Simulation summary

- PbHg4S2Se3 in #44: MVS calculated minimum direct band gap 0.927 eV
- C18H14O2Se2 in #2: r2SCAN50 calculated minimum direct band gap 4.015 eV
- GaB2N2Sb in #42, cell parameters taken from GaB2N2As: HSE calculated minimum direct band gap 0.943 eV
- SiO2 in P6222, -1.2% uniaxial strain along [0001]: LMBJ calculated minimum direct band gap 9.247 eV [experimental value: unstrained SiO2 (P42/mnm): optical gap = 8.75 eV (single crystal, 290 K, optical absorption threshold)]
- Cd5S2SeTe2 in Cm: TASK calculated minimum direct band gap 1.755 eV
- CaTiN2 in #156: HSE calculated minimum direct band gap 3.204 eV, hole eff. mass (directional harmonic avg.) 0.659 m₀
- PtSi2O4 in #14: GW (G₀W₀@HSE06) calculated minimum direct band gap 3.182 eV, median energy of optical transitions 9.788 eV
- HfS2 in #164, cell parameters taken from PtS2: optB88-vdW (remark: doubtful: the gap is so narrow that the bands may be crossed or inverted) calculated minimum direct band gap 1.022 eV
- C10H14O4Pt in #2, (001) biaxial strain, ε = -0.8%: rVV10 calculated minimum direct band gap 2.319 eV
- C8H6Br4 in #2: DD-RSH-CAM+SOC calculated minimum direct band gap 5.819 eV
- Pb3Zn3S2Se4 in #8: GGA-PBEsol calculated minimum direct band gap 0.956 eV
- ordered Ga0.6Al0.4As in #119: AM05 calculated minimum direct band gap 0.958 eV [experimental value: Ga0.6Al0.4As (alloy, F-43m): band gap = 1.92 eV (film, 296 K, band-edge photoluminescence peak energy, composition by AES)]
- KNbSe2 in #194: GGA-PBEsol calculated minimum direct band gap 1.229 eV
- C5H6N4S in P21: HSE06+D3 calculated minimum direct band gap 2.190 eV
- In2MoWN6 in R3: DD-r2SCANH calculated minimum direct band gap 2.633 eV, median energy of optical transitions 4.749 eV
- Hg2Mg5S7 in #119: DD-r2SCANH+SOC calculated minimum direct band gap 2.685 eV